First-principles data

| compound | symmetry | case | measured | method | cell volume per atom [Å3/atom] |
|---|---|---|---|---|---|
| rhombohedral GaHgSe<sub>2</sub> | R-3m, No. 166 | - | - | vdW-DF-C09 | 21.8 |
| monoclinic indium monosulfide | C2/m, No. 12 | - | InS (Pnnm): volume = 23.29 Å³/atom (diffraction) | HSE06+D3(BJ) | 24.9 |
| orthorhombic Nb<sub>2</sub>Pd<sub>3</sub> | Immm, No. 71 | +1.5% strain applied along the [010] axis | - | r²SCAN | 15.9 |
| TiAg | P-3m1 | 4 + 4 superlattice | TiAg (P4/mmm): volume = 17.17 Å³/atom (diffraction) | PBEsol | 16.7 |
| trigonal ClH<sub>2</sub>I<sub>3</sub>Y<sub>2</sub> | P3m1, No. 156 | - | - | HSE06+D3 | 25.2 |
| Pt3Cd | P4/mmm | - | - | HSE06 | 16.0 |
| tetragonal CoNi<sub>2</sub>RuSi<sub>8</sub> | P4/mmm, No. 123 | - | - | r²SCAN | 13.3 |
| monoclinic AlGa<sub>3</sub>N<sub>2</sub>P<sub>2</sub> | Pm, No. 6 | - | - | PBEsol | 15.2 |
| monoclinic Hf<sub>2</sub>Ni<sub>6</sub>Sc<sub>3</sub>Zr | C2/m, No. 12 | - | - | r²SCAN | 15.8 |
| TiAu5 | Cmmm | at 15 GPa | - | r²SCAN | 16.0 |
| chalcopyrite zinc germanium arsenide | - | biaxial ε<sub>∥</sub> = +2.4%, (110) plane | unstrained ZnGeAs2 (I-42d): volume = 22.40 Å³/atom (diffraction) | LDA | 22.5 |
| tetragonal AuCu<sub>2</sub>PSe<sub>4</sub> | I-42m, No. 121 | - | - | PET-MAD-S 1.6+D3(BJ) (machine-learned potential) | 21.2 |
| orthorhombic CuPtRuTa | Pmmm, No. 47 | - | - | MACE-MPA-0 (machine-learned potential) | 14.5 |
| cubic double perovskite Sr2MnWO6 | Fm-3m | - | Sr2MnWO6 (P21/c): volume = 12.92 Å³/atom (diffraction) | r²SCAN | 13.0 |
| rhombohedral tantalum disulfide | R-3m, No. 166 | - | TaS2 (Fmm2): volume = 35.06 Å³/atom (diffraction) | vdW-DF2 | 22.1 |
| orthorhombic Ga<sub>2</sub>InP<sub>3</sub> | Cmc2<sub>1</sub>, No. 36 | biaxial ε<sub>∥</sub> = +1.2%, (100) plane | - | r²SCAN | 22.3 |